Calculated properties

compound  symmetry  case  measured  theory  remark  result
InVC2  R3m  -  -  PET-OMat-S (machine-learned potential)  -  lowest q = 0 optical phonon frequency ν_opt (minus sign if imaginary) 120.3 cm-1
orthorhombic NbWAl  Imm2  at 16 GPa  -  GGA-PBE  -  density of states within about 0.2 eV of the Fermi energy 0.390 states/eV per atom; average vF 4.934 10⁵ m/s
orthorhombic NiPdPtCo  Pmmm  -  -  RPBE  -  net spin moment 0.9 μ_B/atom
trigonal ordered Ga0.5Al0.5As  P3m1  P3m1-ordered, unlike-pair fraction 50%  -  GFN1-xTB (tight binding)  -  E_rel (reference: P3m1 ordering, 33% unlike pairs) -8.073 meV/atom
γ-triphosphorus pentanitride  -  -1.2% uniaxial strain parallel to [001]  -  HSE06@PBE  -  calculated lowest direct bandgap 4.768 eV
orthorhombic ordered SnS0.5Se0.5  Pmn21  -2% (010) biaxial strain  -  LDA  -  cell volume per atom 24 Å3/atom
Li2TiO3  C2/c  -2.4% biaxial strain in the (001) plane  -  GGA-PBE  -  strain energy Es 9.329 meV/atom; direction-averaged in-plane stress σip (positive for tension) -6.886 GPa
trigonal ordered Mg0.5Zn0.5O  P3m1  -2.4% uniaxial strain parallel to [11-20]  Mg0.5Zn0.5O (alloy, P63mc): band gap 4.5 eV (film)  GGA-PBE  -  calculated bandgap energy 1.7 eV
tetragonal ZnCdMg2O4  P4/mmm  +2% strain along [110], no Poisson relaxation  -  PET-OMat-S (machine-learned potential)  -  strain energy Es 3.307 meV/atom; tension-positive uniaxial stress 4.735 GPa
trigonal SnSi2CGe2  P3m1  at 2 GPa  -  rev-vdW-DF2  -  cell volume per atom 18 Å3/atom
tetragonal CdTi2  I4/mmm  in the Hf2Cd lattice  -  GGA-PBE  -  average nearest-neighbor distance 2.947 Å; mean bond length between the Ti site and its 12 nearest neighbours 3.100 Å
KLiSO  P3m1  -  -  HSE06  -  calculated bandgap energy 1.9 eV
ZnSnN2  R3m  +2% biaxial strain in the (0001) plane, other dimensions held  -  LDA  -  strain energy Es 11.91 meV/atom; direction-averaged in-plane stress σip (positive for tension) 7.025 GPa
orthorhombic V2TiHfO8  Cmm2  -1% (010) biaxial strain  -  r²SCAN  -  net spin moment 0.2 μ_B/atom
ordered AlSe0.5S0.5  -  isolated sheet, +6% in-plane biaxial strain  -  GGA-PBEsol  -  effective mass of electrons 0.35 m₀
Bi2SSeTe  -  sheet, +0.75% biaxial strain in its plane  -  r²SCAN  doubtful  ionization potential (IP) 6.2 eV
cubic selenium  Pm-3m  at 1 GPa  -  LAK  -  density of states within about 0.2 eV of the Fermi energy 0.461 states/eV per atom; average vF 16.48 10⁵ m/s
Li8WO6  R-3  +3% biaxial strain in the (0001) plane  -  GGA-PBEsol  doubtful  density of states within about 0.4 eV of the Fermi energy 0.463 states/eV per atom
cubic MnNa2F6  Fm-3m  -  -  GGA-PBE  -  calculated bandgap energy 2.8 eV
cubic Al16CoMn6Ho6  Fm-3m  -  -  GGA-PBE  -  E_form -0.4 eV per atom
tetragonal Gd2MgGe2  P4/mbm  +0.75% uniaxial strain parallel to [001]  -  GGA-PBE  -  net spin moment 2.8 μ_B/atom
rhombohedral LaZn2SbO6  R-3  -  -  HSE06@PBE  -  calculated lowest direct bandgap 4.653 eV
monoclinic manganese(II) bromide  C2/m  at 1.5 GPa  -  rev-vdW-DF2  -  cell volume per atom 25 Å3/atom
trigonal Bi5SbSe6  P3m1  -  -  PET-OMAD-S (machine-learned potential)  doubtful: it includes the strain energy of another functional's geometry  E_form -0.3 eV per atom
InSbSeTe2  -  sheet, on the lattice of BiSbSeTe2  -  GGA-PBE  -  average nearest-neighbor distance 2.967 Å; thickness between the outermost atoms 6.747 Å; mean bond length between the In site and its 6 nearest neighbours 2.970 Å
monoclinic ordered W0.5Mo0.5Se2  C2/m  -3% uniaxial strain parallel to [010]  -  PBE+D3(BJ)  -  mh* (harmonic average over directions) 0.987 m₀; strain energy Es 11.37 meV/atom; tension-positive uniaxial stress -6.276 GPa
tetragonal Al2Mo  I41/amd  at 6 GPa  -  GGA-PBE  -  lattice parameter a 3.847 Å; c 23.76 Å; ρ 5.662 g/cm3; average nearest-neighbor distance 2.615 Å; minimum first-shell coordination distance d_min of Al 2.610 Å; largest Al–ligand distance in the first coordination shell 2.847 Å
Cu3Au-type SnPt3  -  at 4 GPa  SnPt3 (Pm-3m) at ambient pressure: melting point 1365 °C, or 1638 K (incongruent)  r²SCAN  -  density of states within about 0.2 eV of the Fermi energy 0.278 states/eV per atom; average vF 3.313 10⁵ m/s; melting temperature Tm 1487 K
rhombohedral Li2Si  R-3m  -3% uniaxial strain parallel to [0001]  -  LDA (VWN)  -  density of states within about 0.2 eV of the Fermi energy 0.196 states/eV per atom
CdHgI4  P-4m2  -2.25% biaxial strain in the (001) plane, other dimensions held  -  HSE06@PBE  -  calculated lowest direct bandgap 2.373 eV
cubic CsPbCl3  Pm-3m  -  -  HSE06  -  calculated lowest direct bandgap 2.765 eV
monoclinic yttrium niobate  P2/c  +2% biaxial strain parallel to (010), zero out-of-plane strain  -  GGA-PBEsol  -  strain energy Es 11.54 meV/atom; direction-averaged in-plane stress σip (positive for tension) 7.775 GPa